DFT results

When C6H10Cl4N4Ni [P-1] is calculated with r2SCAN+D3(BJ), the average volume per atom is 12 Å³/atom.
When trigonal AgPtB [P-3m1, #164] (uniaxial strain ∥ [11-20]: -1%) is calculated with DFT (r2SCAN) (remark: doubtful: the cells may differ in a second way, such as a distortion that only some of them made, so their differences needn't come from the stated change), the density of states N(E) averaged over approximately E$_F$ ± 0.4 eV is 0.323 states/eV per atom.
We ran PBEsol+D3(BJ) on ZnGa2SeTe3 [P1] (P1 order with 42% unlike pairs) (remark: doubtful: it includes the strain energy of another functional's geometry) and found that its E$_f$ is -0.3 eV atom⁻¹.
We ran DFT-PBEsol on cubic Ni$_3$Sn [Pm-3m, #221] (lattice parameters set to Ni$_3$Fe values) and found that its mean distance to the closest neighbouring atom is 2.465 Å and its average distance from the Sn site to its 12 nearest neighbors is 2.465 Å.
We ran DFT (r2SCAN) on tetragonal La$_2$Pt$_3$ZnSn$_4$ [P-4m2, #115] (biaxial ε$_∥$ = +1.5%, (001) plane) and found that its density of states N(E) averaged over approximately E$_F$ ± 0.2 eV is 0.394 states/eV per atom and its avg. in-plane stress (+ = tension) is 1.422 GPa.
When rhombohedral Fe$_4$CoGe$_2$ [R-3m, #166] is calculated with BEEF-vdW (remark: doubtful: it includes the strain energy of another functional's geometry), the E$_f$ is -0.1 eV atom⁻¹.
When monoclinic Sr$_4$CuAg$_3$Zn$_2$ [Cm, #8] (biaxial ε$_∥$ = -1%, (001) plane) is calculated with DFT (r2SCAN), the strain-induced change in total energy is 1.344 meV atom⁻¹ and the avg. in-plane stress (+ = tension) is -0.804 GPa.
We ran DFT (r2SCAN) on tetragonal Hf$_2$IrRhCo$_2$Ga$_2$ [P-4m2, #115] and found that its R at 589 nm is 44.84 %, its extinction coefficient at 589 nm is 1.626 and its RI at 193 nm is 1.753.
We ran hybrid DFT (HSE06) on orthorhombic CuAlTe$_2$ (copper aluminum telluride) [Pmm2, #25] and found that its theoretical density is 5.200 g/cm3 and its mean distance to the closest neighbouring atom is 2.604 Å. When CuAlTe2 (chalcopyrite, I-42d) is measured, the density is 5.5 g/cm³.
When monoclinic ordered AlZrSe$_{1.5}$S$_{1.5}$ [Pm, #6] is calculated with DFT (r2SCAN), the average distance from the Al site to its 6 nearest neighbors is 2.509 Å.
We ran SevenNet-0 (machine-learned potential) on Fe4Co3 [I4/mmm] and found that its E$_f$ is -0.1 eV atom⁻¹.
When TiTaNiGa5 [P4/mmm] is calculated with vdW-DF (remark: doubtful: it includes the strain energy of another functional's geometry), the E$_f$ is 0.0 eV atom⁻¹.
When hexagonal CaCN$_2$ (calcium carbodiimide) [P6$_3$/mmc, #194] is calculated with PET-MAD-S 1.6 (machine-learned potential), the average volume per atom is 15 Å³/atom. When CaCN2 (R-3m) is measured, the volume is 14.54 Å³/atom (diffraction).
We ran DFT-PBEsol on orthorhombic potassium metaaluminate ((001) in-plane biaxial strain of +1.6%, no out-of-plane cell relaxation) and found that its electron band mass is 0.42 m₀.
We ran r2SCAN+D3(BJ) on trigonal TaNb$_2$S$_3$Se$_3$ [P3m1, #156] and found that its calculated band gap E$_g$ is 0.0 eV.
When tetragonal MnNiP [P4/nmm, #129] is calculated with MACE-MPA-0 (machine-learned potential) (remark: without LO-TO splitting), the highest-frequency Γ mode without LO–TO splitting is 385 cm-1.
When hexagonal Zr$_5$CdPb$_3$ [P6$_3$/mcm, #193] (biaxial ε$_∥$ = +0.5%, (0001) plane) is calculated with mTASK, the density of states N(E) averaged over approximately E$_F$ ± 0.4 eV is 0.656 states/eV per atom.
When hexagonal ordered Sr$_{1.5}$Ca$_{1.5}$As$_2$N [P-62m, #189] is calculated with PET-OMAD-S+D3(BJ) (machine-learned potential), the minimum optical phonon frequency ω$_{min}$ at the Γ point (imaginary modes negative) is 72.22 cm-1.
We ran DFT-PBEsol on cubic Cd$_3$Dy [Fm-3m, #225] (remark: not the ground state) and found that its average volume per atom is 22 Å³/atom.
We ran DFT (r2SCAN) on orthorhombic BaPbZr$_2$O$_6$ [Amm2, #38] (lattice parameters set to BaPbTi$_2$O$_6$ values) and found that its mean distance to the closest neighbouring atom is 2.097 Å and its average distance from the Zr site to its 5 nearest neighbors is 1.997 Å.
When NaLiZnSe2 [P3m1] is calculated with TPSSh, the calculated band gap E$_g$ is 2.0 eV.
We ran DFT (r2SCAN) on FeAlSi2 [Cmcm] and found that its density of states N(E) averaged over approximately E$_F$ ± 0.2 eV is 0.339 states/eV per atom.
We ran DFT (r2SCAN) on tetragonal NiGe$_2$ (nickel digermanide) [I4/mmm, #139] and found that its theoretical density is 7.641 g/cm3, its mean distance to the closest neighbouring atom is 2.529 Å, its a-axis length is 3.407 Å, its c lattice constant is 7.638 Å and its shortest interatomic distance involving Ni is 2.563 Å.
We ran hybrid DFT (HSE06) on monoclinic La$_2$Zn$_2$Cu [C2/m, #12] and found that its E$_f$ is -0.3 eV atom⁻¹.